GW (G₀W₀@PBE) gives AgCuO4Sc2 (P-6m2, no. 187) a calculated bandgap energy of 2.93 eV.

PET-OMat-S (machine-learned potential) gives NbMoTi2O8 (C222) a cell volume per atom of 12.9 Å3/atom.

HSE12s+SOC gives FeP2Ta6 (P-62m, no. 189) (shear strain of +1.12% between the [1-100] and [11-20] directions) an average DOS within approximately ±0.2 eV of the Fermi level of 0.558 states/eV per atom, an E(ε) − E(0) of 0.626 meV per atom and a shear stress component of 1.214 GPa.

TASK gives Sn2Pb2SSe3 (P3m1) (at 1.5 GPa) an effective mass of electrons of 0.23 m_e.

r2SCAN meta-GGA gives CdMnSSe (Pmm2, no. 25) (fixed CdZnSSe cell) a largest atomic spin magnetic moment of 4.299 Bohr magnetons.

rSCAN gives CoN (F-43m, no. 216) (ε_biax = +2% in the (110) plane, all other strains zero) a calculated bandgap energy of 0.00 eV.

rMS-RPBEl gives Mo3VSe8 (P-6m2) (remark: doubtful: it includes the strain energy of another functional's geometry) a formation energy of -0.60 eV atom⁻¹.

HSE06+D3 predicts that GaSSeTl (P3m1, no. 156) (uniaxial strain ∥ [1-100]: +1.5%) has a cell volume per atom of 26.4 Å3/atom.

HSE06 hybrid DFT gives CoV11 (Immm, no. 71) a calculated bandgap energy of 0.00 eV.

SOGGA11 gives Bi3CoMn (Cmmm, no. 65) (shear strain of +1.8% between the [001] and [010] directions) a net magnetization of 0.77 Bohr magnetons per atom.

DFT (PBEsol) predicts that Mo5Sn (Cmmm) (on the lattice of Ta5Sn) has an average DOS within approximately ±0.2 eV of the Fermi level of 1.077 states/eV per atom.

Measurements on BCr (Cmcm) find a volume of 8.55 Å³/atom (diffraction). DFT (PBEsol) gives orthorhombic BCr a cell volume per atom of 8.1 Å3/atom.

N12-SX gives CdHg3Mg4S2Se6 (Cm, no. 8) a calculated bandgap energy of 1.18 eV.

r2SCAN meta-GGA gives CoIrRu (Pmm2, no. 25) a cell volume per atom of 13.1 Å3/atom.

RPA@r2SCAN predicts that V3Ta5 (P4/mmm) has a formation energy of 0.03 eV atom⁻¹.

r2SCAN meta-GGA predicts that F5MgV (C2/c, no. 15) has a mass per unit volume of 3.410 g/cm³, an average nearest-neighbour interatomic distance of 1.925 Å, an a-axis lattice constant of 8.351 Å, a unit-cell edge length b of 6.196 Å, a c lattice constant of 7.018 Å and a β (conventional cell) of 114.1 deg.

HSEsol predicts that CI2Sc2 (R-3m, no. 166) (initialized in the R-3m phase) has a calculated bandgap energy of 0.63 eV.

DFT (PBEsol) predicts that Au2BaSi (P6_3/mmc, no. 194) (fixed BaNi2Si cell) has a second-order elastic constant C33 of 182.7 GPa, a second-order elastic constant C44 of 53.28 GPa, a Poisson's ratio (Hill) of 0.387, a longitudinal wave speed cL in a polycrystal of 4.377 km s⁻¹, a transverse sound velocity vt of the polycrystalline aggregate of 1.881 km s⁻¹ and a θD from elastic constants of 236.3 K.

DFT (PBEsol) predicts that AgCu3Si2Te8Zn2 (C2, no. 5) (under biaxial strain of +1% in the (010) plane) has a median of the optical transition energies of 2.947 eV, an E(ε) − E(0) of 1.015 meV per atom and a mean in-plane stress (negative in compression) of 0.620 GPa.

SevenNet-0 (machine-learned potential) gives Ag3Cu4Pt (Pmm2, no. 25) (ε_biax = +1.5% in the (010) plane, all other strains zero) an E(ε) − E(0) of 4.791 meV per atom and a mean in-plane stress (negative in compression) of 3.317 GPa.

DFT (PBEsol) gives CaSn2S3 (I4/mmm) (remark: without LO-TO splitting) a highest-frequency Γ mode without LO–TO splitting of 218 cm⁻¹.

GFN1-xTB (tight binding) predicts that CHfN2Ti3 (P1, no. 1) has a cell volume per atom of 11.1 Å3/atom.

r2SCAN meta-GGA predicts that Al2FeRh (P4/mmm, no. 123) has a softest optical mode frequency at q = 0 (negative if unstable) of 178.8 cm⁻¹.

r2SCAN meta-GGA gives AgIn2Sb (P4/mmm, no. 123) a cell volume per atom of 24.5 Å3/atom.

vdW-DF-cx predicts that TiNb4 (C2/m) (+1.6% uniaxial strain along [100]) has an average DOS within approximately ±0.2 eV of the Fermi level of 1.438 states/eV per atom.

r2SCAN meta-GGA predicts that K4P2Pt (R-3m, no. 166) has a cell volume per atom of 33.7 Å3/atom.

rev-vdW-DF2 predicts that CuGaO3Zn (P3m1, no. 156) (fixed CuZnAlO3 cell) has an average DOS within approximately ±0.2 eV of the Fermi level of 0.761 states/eV per atom.

MACE-MPA-0 (machine-learned potential) gives C2Y3 (R-3m, no. 166) (remark: without LO-TO splitting) a highest-frequency Γ mode without LO–TO splitting of 440 cm⁻¹.

AM05 predicts that MoN3Ti2 (Immm, no. 71) (at 12 gigapascals) has an average DOS within approximately ±0.2 eV of the Fermi level of 0.430 states/eV per atom.

PET-MAD-S 1.6 (machine-learned potential) predicts that LaLiIn (P63/mmc) has a bulk elastic modulus of 40 GPa.

DFT (PBEsol) gives Ba2GaNbO6 (Fm-3m, no. 225) (remark: doubtful) a mh* (harmonic average over directions) of 1.278 m_e.

rev-vdW-DF2 predicts that Li2MgZnN2 (R3m) (remark: doubtful: it includes the strain energy of another functional's geometry) has a formation energy of -0.57 eV atom⁻¹.